Simulation summary

With MACE-MPA-0 (machine-learned potential), we obtain for SiGe9 (R3m) a min. optical phonon freq. at Γ (imag. as negative) of 49.03 cm-1. With GFN1-xTB (tight binding), we obtain for rutile-type RuO2 (P = 9 GPa) an average volume per atom of 10.1 Å^3/atom. In experiments on RuO2 (P42/mnm) at ambient pressure, the volume is 10.46 Å³/atom (diffraction).